Q: What does r²SCAN give for bromellite (BeO)?
A: The static dielectric constant κ is 7.
Measurements on BeO (P63mc) find a static permittivity of 6.8 (ceramic, at 1 MHz).

Q: What does PBE+D3 give for chalcopyrite ZnSiAs2 (I-42d)?
A: The static dielectric constant κ is 14.

Task: estimate the HSEsol result for CoGa₂O₄ (Imma).
Answer: static dielectric constant κ 10
Experimentally, CoGa2O4 (spinel, Fd-3m) has a static permittivity of 9.2 (single crystal, 0.2-9.2 GHz).

Q: What does revPBE give for ZrSe₃ (P2₁/m)?
A: The static dielectric constant κ is 10.

Task: estimate the PBE+D3 result for scheelite-type SrMoO₄ (I4₁/a).
Answer: static dielectric constant κ 10
In the lab, it shows a static permittivity of 9.49 (ceramic, microwave frequency).

Task: estimate the GGA-PBEsol result for rutile ZnF2 (P42/mnm).
Answer: static dielectric constant κ 8

Q: What does BLYP give for delafossite CuAlO₂ (R3̄m)?
A: The static dielectric constant κ is 10.
In the lab, it shows a static permittivity of 5.5 (single crystal, along c, polarized infrared reflectance).

Q: What does GGA-PBE give for rock-salt RbCl (Fm-3m)?
A: The static dielectric constant κ is 6.
Measurements on RbCl (Fm-3m) find a static permittivity of 4.94 (NaCl structure, 302 K, at 1 MHz).

Q: What does PBE0 give for zinc-blende AlSb?
A: The static dielectric constant κ is 11.
Measurements on it find a static permittivity of 11 (zincblende).

Q: What does r2SCAN+rVV10 give for β-PbF₂?
A: The static dielectric constant κ is 27.
In experiments on PbF2 (Fm-3m), the static permittivity is 29.3 (cubic, temperature doubtful, printed as about 20 K).

Task: estimate the HSE06+D3 result for zinc-blende GaAs (F-43m).
Answer: static dielectric constant κ 12
Experimentally, it has a static permittivity of 13.1 (zincblende, 298 K).

Q: What does RPBE give for 2H-ZnS?
A: The static dielectric constant κ is 10.
As measured, ZnS (phase not stated) has a static permittivity of 8.6 (at 94 GHz).